Calculated properties

When CuBiOTe (P4/nmm) is calculated with DFT-r2SCAN (remark: doubtful: the gap is so narrow that the bands may be crossed or inverted), the calculated band gap is 0.1 eV. In the lab, it shows an optical gap of 0.4 eV (optical absorption). We ran HSE06@PBE on CaCd₂As₂ (calcium cadmium arsenide) (P-3m1) (-1.5% biaxial strain in the (0001) plane) and found that its calculated band gap is 0.9 eV. We ran DFT-r2SCAN on MgAuP (P-62m) (on the lattice of MgAgP) and found that its calculated band gap is 0.0 eV. We ran DFT-PBEsol on Lu₂ScAlO₆ (lutetium scandium aluminum oxide) (I4/m) (at 8 GPa) and found that its calculated band gap is 3.5 eV. We ran DFT-r2SCAN on ordered Si₂.₅Ge₀.₅N₄ (Cc) (+1% biaxial strain in the (001) plane) and found that its calculated band gap is 4.6 eV. We ran PBE+rVV10L on a two-dimensional structure of Hf₃TaS₆Se₂ (+1.5% biaxial strain in its plane) and found that its calculated band gap is 0.0 eV. We ran GFN1-xTB (tight binding) on ordered Ge₀.₃Si₀.₇ (Cm) (-1.6% uniaxial strain along [010]) and found that its calculated band gap is 0.2 eV. Experiment gives Ge0.3Si0.7 (alloy, amorphous) an optical gap of 1.5 eV (film, hydrogenated amorphous alloy). We ran r²SCAN+rVV10 on InBiGaAlSb₄ (Aem2) and found that its calculated band gap is 0.0 eV. We ran PBE0 on Sn₂CSi₅ (Cmm2) (at 1 GPa) (remark: doubtful: the k-points may have missed a band edge, or a crossing of bands) and found that its calculated band gap is 0.4 eV. When Ru₇Co intermetallic (P4/mmm) (+1.6% uniaxial strain along [001]) is calculated with DFT-PBEsol, the calculated band gap is 0.0 eV. We ran DFT-HSE06 on SnO (tin oxide) (Cmce) and found that its calculated band gap is 2.1 eV. In experiments on SnO (P4/nmm), the band gap is 0.7 eV (indirect, approximate). We ran DFT-PBE on InGaMgO₄ (indium gallium magnesium oxide) (R3m) (+1.5% biaxial strain in the (0001) plane) and found that its calculated band gap is 2.0 eV. When KLaSn2O6 (P4/mmm) (+0.8% biaxial strain in the (001) plane) is calculated with revPBE, the calculated band gap is 1.5 eV. When wurtzite ZnSe (P63mc) (-0.75% biaxial strain in the (0001) plane) is calculated with DFT (LDA), the calculated band gap is 1.1 eV. As measured, unstrained ZnSe (wurtzite, P63mc) has a band gap of 2.79 eV (300 K, direct, light polarized normal to c, photoconductivity). We ran HSE06@PBE on CuPt-ordered GaP₀.₅As₀.₅ and found that its calculated band gap is 1.8 eV. In experiments on GaP0.5As0.5 (alloy, F-43m), the band gap is 2.0 eV (300 K). We ran DFT-PBE on a two-dimensional structure of MoSSe (+0.75% uniaxial strain in its plane, at right angles to a shortest lattice vector) and found that its calculated band gap is 1.5 eV.